DFT results

| formula | symmetry | case | functional | volume per atom [Å^3/atom] | observed |
|---|---|---|---|---|---|
| orthorhombic La₂TiAu₄O₂ | Pnma | - | DFT-r2SCAN | 20 | - |
| CaPt2O5 | P-1 | no spin | DFT-r2SCAN | 13 | - |
| orthorhombic La₂PdIrO₆ | Ima2 | - | DFT-r2SCAN | 14 | - |
| cubic Ag₃VS₄ | P4̄3m | - | DFT-r2SCAN | 27 | - |
| orthorhombic NbFeGe | Pnma | - | DFT-r2SCAN | 15 | - |
| monoclinic BiPd₂ZrS₆ | P2₁/c | without spin polarization | r2SCAN+rVV10 | 21 | - |
| monoclinic W₂SiO₆ | P2₁ | - | DFT-r2SCAN | 11 | - |
| orthorhombic Sc₃RhB₂ | Pmmm | - | DFT-r2SCAN | 15 | - |
| monoclinic NiMoO₃ | P2₁/m | - | r2SCAN+U | 11 | - |
| MgS | F-43m | - | DFT-r2SCAN | 23 | MgS (Fm-3m): volume = 17.61 Å³/atom (diffraction) |
| triclinic BaCr₂SnS₅ | P1̄ | - | DFT-r2SCAN | 24 | - |
| monoclinic Sn₂MoO₆ | Cc | - | r2SCAN+U | 12 | - |